First-principles data

When In5AsAlP7 in R3m is calculated with PET-MAD-S 1.6 (machine-learned potential), the volume is 24.4 Å3/atom.
When PtN2 (platinum nitride) in Pa-3 (-1.6% biaxial strain in the (001) plane) is calculated with r2SCAN+D3(BJ)+SOC, the volume is 9.0 Å3/atom.
We ran LDA on Ti3Te4 (titanium telluride) in P6_3/m and found that its volume is 24.7 Å3/atom.
We ran optB86b-vdW on Rb3CoH6 (rubidium cobalt hydride) in Fm-3m (+2.4% biaxial strain in the (111) plane) and found that its volume is 15.6 Å3/atom.
When Hf4Pd4TlInSb2 in I-4 is calculated with PBEsol, the volume is 20.7 Å3/atom.
We ran r²SCAN on La3Cr2N6 (lanthanum chromium nitride) in I4/mmm (spins alternating (100) planes) and found that its volume is 13.5 Å3/atom.
We ran r²SCAN on Mg2Co10As3P in C2 (remark: doubtful: it relaxed to a cell whose proportions differ from the given one's by over 8%) and found that its volume is 12.7 Å3/atom.
When K2ZrTaC6 (potassium zirconium tantalum carbide) in Fm-3m is calculated with MACE-MPA-0 (machine-learned potential), the volume is 17.2 Å3/atom.
We ran r²SCAN on ZnS (zinc sulfide) in P6_3mc (at 5 GPa) and found that its volume is 18.5 Å3/atom. As measured, ZnS (16-layer polytype, P63mc) at ambient pressure has a volume of 19.78 Å³/atom (diffraction).
When Ti2NbVSi4 in Pmmm (-4.5% biaxial strain in the (010) plane) is calculated with OFR2, the volume is 13.5 Å3/atom.
We ran PBEsol on intermetallic CrFePt2 in Pmm2 (remark: not the ground state; doubtful) and found that its volume is 13.2 Å3/atom.
We ran r2SCAN+D3(BJ) on TiSnSe2Te2 in P2/m and found that its volume is 27.5 Å3/atom.
We ran PET-OMat-S (machine-learned potential) on Sr2NiI (strontium nickel iodide) in P2_1/m and found that its volume is 33.8 Å3/atom.
We ran r²SCAN on intermetallic ScPt2Ga7 in I4/mmm (-2.4% biaxial strain in the (110) plane) and found that its volume is 17.0 Å3/atom.
We ran r²SCAN on CaMg2CdTe3Se in C2/m and found that its volume is 27.2 Å3/atom.
We ran r²SCAN on Cr4MoN3 (chromium molybdenum nitride) in P6_3/mmc (remark: not the ground state; doubtful) and found that its volume is 10.5 Å3/atom.
When GaB4P5 in R3m (-1% biaxial strain in the (0001) plane) is calculated with PBEsol, the volume is 12.8 Å3/atom.
When intermetallic W3Mo4 in Fmm2 (at 4 GPa) is calculated with r²SCAN, the volume is 15.6 Å3/atom.
We ran PBEsol on InGa6P4Sb3 in Cm and found that its volume is 24.1 Å3/atom.
When VWB4 (vanadium tungsten boride) in Pmmm is calculated with HISS+SOC, the volume is 8.1 Å3/atom.
When Sc3Te4 (scandium telluride) in C2/m is calculated with PET-OMat-S (machine-learned potential), the volume is 29.0 Å3/atom.
When TiSn2NbSe8 (titanium tin niobium selenide) in P3m1 (-3% biaxial strain in the (0001) plane) is calculated with rVV10, the volume is 24.0 Å3/atom.
When LiIn5S4Se4 in P-42m (-1% uniaxial strain along [110]) is calculated with PBEsol, the volume is 25.8 Å3/atom.
We ran PBEsol+D3(BJ) on Ga2Al4Sb3As3 in P3m1 and found that its volume is 25.5 Å3/atom.